Computed values

Within PET-OMat-S (machine-learned potential), Hg$_3$Cd$_5$S$_7$Se (R3m) is found to have a volume of 26.9 Å^3/atom.
An ultrathin sheet of InI was studied in PBE, where its average in-plane Young's modulus Y$_{2D}$ equals 13.08 N/m.
Within PBEsol, NbAlPb$_2$O$_6$ (P4/mmm) is found to have an a-axis length of 3.942 Å, a unit cell dimension c of 7.800 Å, a volumetric mass density of 8.634 g/cm3, an average nearest-neighbor distance of 2.082 Å, a smallest first-neighbour distance of aluminum of 1.922 Å and a maximum distance from Al to its first-shell neighbors of 1.971 Å.
α-cristobalite GeO$_2$ (P4$_1$2$_1$2) was studied in PBE, where its volumetric mass density equals 3.663 g/cm3, its average nearest-neighbor distance equals 1.765 Å, its a-axis length equals 5.096 Å, its unit cell dimension c equals 7.306 Å and its minimum pair distance r$_{min}$ around Ge sites equals 1.765 Å. Experiment gives GeO2 (P41212) a = 4.99, c = 7.06 Å (α-cristobalite type). Experiment gives GeO2 (α) a density of 6.239 g/cm³.
GaN was studied in GFN1-xTB (tight binding) (remark: without LO-TO splitting), where its maximum zone-center phonon frequency (no LO-TO splitting) equals 461 cm-1. As measured, it has a highest zone-centre phonon of 692 cm⁻¹ (300 K, inelastic x-ray scattering).
TiZrPb$_2$O$_6$ (Pmm2) ((001) in-plane biaxial strain of -0.5%) was studied in LDA+U (remark: doubtful), where its hole conductivity effective mass (directional harmonic mean) equals 0.534 m₀.
Within PBEsol, NbRuO$_4$ (Cmmm) ((001) in-plane biaxial strain of +1%) is found to have an a-axis length of 6.562 Å, a cell length b of 6.665 Å, a unit cell dimension c of 3.046 Å, a volumetric mass density of 6.432 g/cm3, an average nearest-neighbor distance of 1.998 Å and a smallest first-neighbour distance of niobium of 1.990 Å.
cubic Mg$_2$Si was studied in PBE+D3, where its volume equals 20.7 Å^3/atom. In the lab, Mg2Si (Fm-3m) shows a volume of 21.22 Å³/atom (diffraction).
Within PBE, ordered Ga$_{0.5}$Al$_{0.5}$N (P3m1) ((10$\bar{1}$0) in-plane biaxial strain of -2.4%) is found to have a unit cell dimension c of 15.06 Å, a volumetric mass density of 4.771 g/cm3, an average nearest-neighbor distance of 1.901 Å, a smallest first-neighbour distance of aluminum of 1.881 Å, a maximum distance from Al to its first-shell neighbors of 1.916 Å and a lattice strain perpendicular to the (10$\bar{1}$0) planes of 1.526 %.
Within PBEsol, In$_2$MgLi (F$\bar{4}$3m) (at 6 gigapascals) is found to have an a-axis length of 6.773 Å, a volumetric mass density of 5.577 g/cm3, an average nearest-neighbor distance of 2.933 Å, a smallest first-neighbour distance of magnesium of 2.933 Å, a maximum distance from Mg to its first-shell neighbors of 2.933 Å and a volume change of -11.37 %.
Within PBEsol, double perovskite TaGaSr$_2$O$_6$ (Fm$\bar{3}$m) is found to have a volumetric mass density of 7.120 g/cm3, an average nearest-neighbor distance of 2.130 Å, an a-axis length of 7.867 Å and a mean Ga-site bond distance (CN = 6) of 1.967 Å.
Within PBE, AgCs$_2$SbI$_6$ (P4/mmm) (-2.25% [110] uniaxial strain) is found to have an a-axis length of 6.025 Å, a unit cell dimension c of 12.49 Å, a volumetric mass density of 4.606 g/cm3, an average nearest-neighbor distance of 3.217 Å, a smallest first-neighbour distance of cesium of 4.024 Å and a maximum distance from Cs to its first-shell neighbors of 4.369 Å.
Within LDA, HfC (P63mc) (remark: doubtful: it includes the strain energy of another functional's geometry) is found to have an enthalpy of formation of -0.39 eV per atom. When HfC (Fm-3m) is measured, the formation enthalpy is -208 kJ/mol (298 K).
V$_8$Li$_5$O$_{16}$ (P$\bar{1}$) was studied in PBE+U, where its maximum atom-resolved spin moment equals 1.850 Bohr magnetons.
Within PBE, Cd$_3$SeTe$_2$ (P3m1) (-0.5% [1$\bar{1}$00] uniaxial strain) (remark: doubtful: the gap is so narrow that the bands may be inverted) is found to have a conduction-band effective mass of 0.04 m₀.
NbTaK$_2$O$_6$ (Pm) was studied in MS2, where its calculated smallest valence-to-conduction band gap at the same k-point equals 2.378 eV.
Within r2SCAN, fluorite-type LuH2 (Fm-3m) (remark: without LO-TO splitting) is found to have a maximum zone-center phonon frequency (no LO-TO splitting) of 1217 cm-1. Experiment gives it a highest zone-centre phonon of 1200 cm⁻¹ (powder, Raman spectroscopy).
ordered Sc$_{0.75}$In$_{0.25}$N (C2/m) ((001) in-plane biaxial strain of -1%) was studied in PBEsol, where its a-axis length equals 20.74 Å, its cell length b equals 3.168 Å, its unit cell dimension c equals 5.569 Å, its volumetric mass density equals 5.575 g/cm3, its average nearest-neighbor distance equals 2.219 Å and its smallest first-neighbour distance of scandium equals 2.186 Å.
Within PBEsol, Al$_8$NAs$_4$Sb$_3$ (P3m1) is found to have a volume of 23.5 Å^3/atom.
fluorite-type MgF$_2$ (Fm$\bar{3}$m) (at 8 gigapascals) was studied in r2SCAN, where its volume equals 9.4 Å^3/atom. As measured, MgF2 (P42/mnm) at ambient pressure has a volume of 10.87 Å³/atom (diffraction).
Within PBE, an ultrathin sheet of ordered In$_{0.5}$Ga$_{0.5}$Se (-1.5% in-plane biaxial strain) is found to have a conduction-band effective mass of 0.16 m₀.
ilmenite-type SnMnO3 (R-3) was studied in PBE0, where its maximum atom-resolved spin moment equals 4.563 Bohr magnetons.
Within PW91, TaSbO$_5$ (I4mm) (remark: without LO-TO splitting) is found to have a maximum zone-center phonon frequency (no LO-TO splitting) of 958 cm-1.
Within PBEsol, ZrSiO$_4$ (Cmmm) (at 12 gigapascals) (remark: without LO-TO splitting) is found to have a maximum zone-center phonon frequency (no LO-TO splitting) of 888 cm-1. As measured, ZrSiO4 (zircon, tetragonal, I41/amd) at ambient pressure has a highest zone-centre phonon of 1008 cm⁻¹ (Raman spectroscopy).
Within HSE06, cassiterite (SnO$_2$) is found to have a calculated smallest valence-to-conduction band gap at the same k-point of 2.843 eV. In the lab, SnO2 (P42/mnm) shows a band gap of 3.5 eV (n-type electrode).
Within MACE-MPA-0+D3(BJ) (machine-learned potential), SiO$_2$ (P6$_2$22) is found to have a total-energy difference E − E_P41212 of 3.04 meV per atom.
Within GW (G0W0@PBE), YLaNa$_2$O$_4$ (C2/m) is found to have a calculated VBM–CBM gap of 5.59 eV.
Within GLLB-SC, ordered Sn$_{0.2}$Si$_{0.3}$Ge$_{0.5}$ (Imm2) is found to have a calculated VBM–CBM gap of 0.55 eV.
Within GFN1-xTB (tight binding), GeSi$_2$N$_4$ (Pm) (+2% [010] uniaxial strain, lateral dimensions fixed) is found to have an E(ε) − E(0) of 4.855 meV per atom and a uniaxial stress (tension positive) of 6.525 GPa.
Within GLLB-SC, HfSiC$_2$ (P6$_3$mc) is found to have a calculated VBM–CBM gap of 2.21 eV.
Mo$_3$WS$_4$Se$_4$ (P3m1) ((0001) in-plane biaxial strain of -1.2%) was studied in GFN1-xTB (tight binding) (remark: doubtful: it relaxed to a cell whose proportions differ from the given one's by over 8%), where its calculated smallest valence-to-conduction band gap at the same k-point equals 1.202 eV.
Within GW (G0W0@LDA), cubic ZrO2 (Fm-3m) (at 5 GPa) is found to have a calculated VBM–CBM gap of 4.99 eV. In experiments on ZrO2 (cubic fluorite, Fm-3m) at ambient pressure, the band gap is 5.8 eV (indirect).